mBJ run on InS in P-6m2 finished: calculated energy band gap = 1.6 eV [measured: InS (orthorhombic, Pnnm): band gap = 1.9 eV]
HSE06 run on HfWO5 in I4mm finished: calculated energy band gap = 3.0 eV
revTPSS run on ordered Mg0.5Zn0.5O in R-3m, +1.5% biaxial strain in the (0001) plane, other dimensions held finished: calculated energy band gap = 2.2 eV [measured: Mg0.5Zn0.5O (alloy): band gap = 4.5 eV (film)]
HSE06 run on B20 RuSi (remark: doubtful: the step to a band edge, which was taken from another method's bands, may not hold here) finished: calculated energy band gap = 0.8 eV [measured: band gap = 0.31 eV (activated resistivity)]
PBEsol run on MgGeN2 in P3m1, at 2 GPa finished: calculated energy band gap = 0.3 eV [measured: MgGeN2 (Pna21): band gap = 4.28 eV (film, optical transmittance)]
B3LYP run on tetragonal perovskite PbTiO3 finished: calculated energy band gap = 3.6 eV
GW (G0W0 from PBE) run on InBN2 in P3m1 finished: calculated energy band gap = 1.6 eV
PBE run on L12 Fe3Pt, -2% uniaxial strain along [001] finished: calculated energy band gap = 0.0 eV
PBEsol+SOC run on NaAgCl2 in P4/mmm finished: calculated energy band gap = 1.2 eV
PBEsol run on CrFeNiCu in P4mm finished: calculated energy band gap = 0.0 eV
HSEsol run on Zn6Se5Te in R3 finished: calculated energy band gap = 2.4 eV
HSE06 run on CaGaSiH in P3m1, on the lattice of CaGaGeH finished: calculated energy band gap = 0.8 eV